DFT results

RuO2 (space group P42/mnm)
functional: SCAN
volume: 10.5 Å³/atom
experimental value: volume = 10.46 Å³/atom (diffraction)